Simulation summary

Q: What does LDA give for Ti₆VSiC₄ (P6̄m2, No. 187) (remark: doubtful: it includes the strain energy of another functional's geometry)?
A: The formation enthalpy is -0.73 eV atom⁻¹.

Q: What does WC give for LaCo₃Si₂ (P6/mmm, No. 191)?
A: The calculated band gap Eg is 0.00 eV.

Task: estimate the PET-OMAD-S (machine-learned potential) result for ordered CdSe₀.₄Te₀.₆ (C2/m, No. 12).
Answer: volume 25.2 A^3/atom

Task: estimate the GGA-PBE result for In8Sb5As3 (Pm).
Answer: volume 33.8 A^3/atom

Q: What does PET-OMat-S (machine-learned potential) give for W₅Te₈ (P3̄m1, No. 164)?
A: The formation enthalpy is 0.37 eV atom⁻¹.

Q: What does PBE+D3 give for lutetium fluoride (P3̄c1, No. 165)?
A: The effective mass of electrons is 0.49 m₀.

Q: What does GGA-PBEsol give for TaNb₂C₃ (Immm, No. 71)?
A: The electronic density of states near the Fermi level (within about 0.2 eV) is 0.327 states/eV per atom.

Q: What does GGA-PBE give for potassium bromide (Fm3̄m, No. 225) (on the lattice of KCl)?
A: The calculated band gap Eg is 4.72 eV.
Experimentally, unstrained KBr (rock salt, Fm-3m) has a band gap of 7.4 eV (mostly low-temperature values).

Task: estimate the GGA-PBEsol result for orthorhombic dinickel silicide.
Answer: volume 10.6 A^3/atom
Experiment gives Ni2Si (Pnma) a volume of 10.87 Å³/atom (diffraction).

Q: What does PBE+D3(BJ) give for 2H-WSSe?
A: The volume is 18.5 A^3/atom.

Task: estimate the GGA-PBEsol result for Hf2Zr2NbC3N2 (Imm2) (-4.5% biaxial strain in the (100) plane).
Answer: electronic density of states near the Fermi level (within about 0.2 eV) 0.244 states/eV per atom, strain-induced change in total energy 97.09 meV/atom and average in-plane stress (tensile positive) -31.08 GPa

Task: estimate the GGA-PBE result for bcc Fe (Im-3m).
Answer: bulk modulus 195 GPa
As measured, it has a bulk modulus of 160 GPa (approximate).

Q: What does PET-OMat-S+D3(BJ) (machine-learned potential) give for ordered ZnS₀.₅Se₀.₅ (P4̄m2, No. 115)?
A: The ΔE relative to Cm is 3.11 meV/atom.

Q: What does HSE06@PBE give for InAlN2 (P3m1)?
A: The calculated band gap Eg is 1.22 eV.
Measurements on Al0.5In0.5N (alloy, wurtzite, P63mc) find an optical gap of 2.56 eV (film, sputtered on sapphire, degenerate n-type 10^20-10^21 cm-3, Burstein-Moss shifted).

Task: estimate the GGA-PBE result for Ta₃VS₁₀ (Pm, No. 6) (remark: doubtful: it includes the strain energy of another functional's geometry).
Answer: formation enthalpy -0.59 eV atom⁻¹

Q: What does GGA-PBE give for BaMnAsBi (I4/mmm, No. 139)?
A: The lattice constant a is 4.443 Å, the unit-cell parameter c is 23.61 Å, the D_calc is 6.785 g/cm³ and the mean nearest-neighbour (NN) spacing is 2.967 Å.

Task: estimate the GGA-PBE result for CoCu₅Sn₆ (R3̄, No. 148) (+3% biaxial strain in the (0001) plane).
Answer: lattice constant a 7.336 Å, unit-cell parameter c 15.10 Å, D_calc 7.707 g/cm³, mean nearest-neighbour (NN) spacing 2.571 Å, shortest Cu–neighbor distance in the first coordination shell 2.485 Å and longest Cu–X distance (X = first-shell neighbor) 2.818 Å

Q: What does PET-OMat-S (machine-learned potential) give for ordered Ta₀.₅Nb₀.₅P (Cm, No. 8)?
A: The bulk modulus is 197 GPa.

Task: estimate the HSE result for Cs₃BrI₂ (P4/mmm, No. 123) (+0.5% biaxial strain in the (001) plane).
Answer: calculated band gap Eg 4.99 eV

Q: What does GGA-PBEsol give for WMoO6 (Imma) (+0.5% biaxial strain in the (100) plane)?
A: The strain-induced change in total energy is 0.569 meV/atom and the average in-plane stress (tensile positive) is 2.004 GPa.

Q: What does GGA-PBEsol give for Al2Ga2P3As (Pm)?
A: The mh* (harmonic average over directions) is 0.295 m₀.

Task: estimate the SCAN result for B₂NSb (P6̄m2, No. 187) (remark: doubtful: it includes the strain energy of another functional's geometry).
Answer: formation enthalpy 1.66 eV atom⁻¹

Task: estimate the PET-OMat-S (machine-learned potential) result for Ir₂TlSi₂ (P3̄m1, No. 164).
Answer: stiffness matrix element C44 42.36 GPa

Task: estimate the PBE+D3 result for ordered In₀.₇₅Ga₀.₂₅Se₀.₇₅S₀.₂₅ (P3m1, No. 156) (+1.5% biaxial strain in the (0001) plane) (remark: doubtful: the gap is so narrow that the bands may be crossed or inverted).
Answer: calculated minimum direct band gap 0.115 eV

Task: estimate the GGA-PBE result for HfSiC₂ (P6₃mc, No. 186) (+1.6% biaxial strain in the (0001) plane) (remark: doubtful).
Answer: mh* (harmonic average over directions) 1.555 m₀

Q: What does GGA-PBEsol give for ordered In₀.₅Ga₀.₅Sb (P3m1, No. 156)?
A: The wavenumber of the lowest-lying optical phonon at the Brillouin zone centre (negative if imaginary) is 30.94 cm-1.

Task: estimate the PET-OMat-S (machine-learned potential) result for CaMgMn2Bi4 (Pmm2).
Answer: volume 26.4 A^3/atom

Task: estimate the PW91+U result for ordered Mg₀.₅Zn₀.₅SnO₃ (R3, No. 146).
Answer: volume 11.6 A^3/atom

Task: estimate the SevenNet-l3i5 (machine-learned potential) result for Sc₂BN₃ (P6₃mc, No. 186).
Answer: volume 11.8 A^3/atom

Task: estimate the SevenNet-l3i5 (machine-learned potential) result for WTaFe2 (Fm-3m) (remark: without LO-TO splitting).
Answer: highest-frequency Γ mode without LO–TO splitting 134 cm-1

Q: What does PET-MAD-S 1.6 (machine-learned potential) give for Ge (P43212)?
A: The G_VRH is 42.21 GPa, the VRH-averaged elastic modulus E is 101.3 GPa, the ΔE relative to the 2H diamond structure is 183.6 meV/atom, the Poisson's ratio (Voigt–Reuss–Hill average) is 0.200, the empirical-model Hv is 6.373 GPa and the longitudinal wave speed cL in a polycrystal is 4.412 km s⁻¹.
In experiments on Ge (Fd-3m), the shear modulus is 54.8 GPa, the Young's modulus is 132 GPa and the longitudinal speed of sound is 5.4 km/s. In experiments on Ge (diamond, Fd-3m), the Poisson's ratio is 0.26 (300 K) and the Vickers hardness is 780 kgf/mm².

Task: estimate the revPBE result for Ga3AlN4 (P3m1).
Answer: volume 12.0 A^3/atom